KNaMo2O6 (No. 123) by r2SCANh -> cell volume per atom 12 Å³ per atom
ZrNb3Fe8 (No. 115), (1 1 3) surface plane by DFT (r2SCAN) -> γ_surf 2.7 J m-2
VO (vanadium monoxide) (No. 57) by r2SCAN+U -> magnetization M 0.0 Bohr magnetons per atom
ordered Ta0.5Nb0.5O2 (No. 7), (0 1 1) surface plane by DFT (r2SCAN) (remark: may be polar) -> γ_surf 1.3 J m-2
CoMnF6 (P2/c) by r2SCAN+U -> B_0 30 GPa
Nb2MnBe2Al (No. 63), double counting: fixed, bands: r2scan, kelvin: 600 by r2SCAN+DMFT at 600 K with a fixed double counting -> magnetic-ion character at the poorer band edge in DMFT, set to 0 if gapless or if a wide band determines the gap 0.00 %
MnFe3In3GaO12 (No. 15) by r2SCAN+U -> magnetization M 0.1 Bohr magnetons per atom
WOI2 (No. 148) by r2SCAN+rVV10 -> density ρ 6.65 g cm⁻³, ΔE vs. competing phases 105 meV atom⁻¹, atomisation energy per atom 4.36 eV atom⁻¹, electronic DOS g(E_F) 0.29 per eV per atom
CoBeSi (No. 129) by DFT (r2SCAN) -> density ρ 5.14 g cm⁻³, ΔE vs. competing phases 278 meV atom⁻¹, atomisation energy per atom 4.47 eV atom⁻¹, electronic DOS g(E_F) 0.64 per eV per atom
SrAs2O6 (No. 162) by r2SCAN+rVV10 -> B_0 130 GPa
MgBeSi (F-43m), (210) surface by DFT (r2SCAN) -> γ_surf 1.1 J m-2
Ba2NiPdO5 (No. 14) by r2SCAN+U -> ΔE_f -1.9 eV atom⁻¹
YGaTiS5 (No. 2), no spin by r2SCAN+rVV10 -> density ρ 3.56 g cm⁻³, atomisation energy per atom 4.94 eV atom⁻¹
IrZn2Sb (No. 36) by r2SCAN+rVV10 -> density ρ 10.77 g cm⁻³, atomisation energy per atom 3.64 eV atom⁻¹, electronic DOS g(E_F) 0.376 per eV per atom
LuFe6Co4Si2 (Immm) by DFT (r2SCAN) -> maximum local magnetic moment 2.88 μB, J_s 1.60 T, abs(P(E_F)) 46 %, energy by which FM order is favored over the best competing order 147 meV per magnetic atom
PrCd3 (Fm-3m) by DFT (r2SCAN) -> B_0 62 GPa
MnTiO(PO4) (No. 15) by r2SCAN+U -> computed bandgap energy 1.8 eV
YCoSi2 (No. 63) by DFT (r2SCAN) -> B_0 133 GPa
MgTi2Se3 (No. 194), (10-10) surface plane by DFT (r2SCAN) -> E_vac − E_F 3.8 eV
Nb4V12BeSiB8 (No. 124) by DFT (r2SCAN) -> B_0 234 GPa
NaOsO3 (R-3) by hybrid DFT (HSE06) -> maximum local magnetic moment 1.34 μB, J_s 0.00 T, energy by which FM order is favored over the best competing order -166.5 meV per magnetic atom [expt.: NaOsO3 (perovskite, Pnma): ordered moment = 1 μB (for Os)]
As2TeSeS (No. 14) by optB86b-vdW -> cell volume per atom 26 Å³ per atom
MnCuAl (No. 74) by DFT (r2SCAN) -> G 89 GPa, elastic modulus (E) 211 GPa
HgNi3O4 (No. 164), (01-12) surface plane by DFT (r2SCAN) -> E_vac − E_VBM 4.6 eV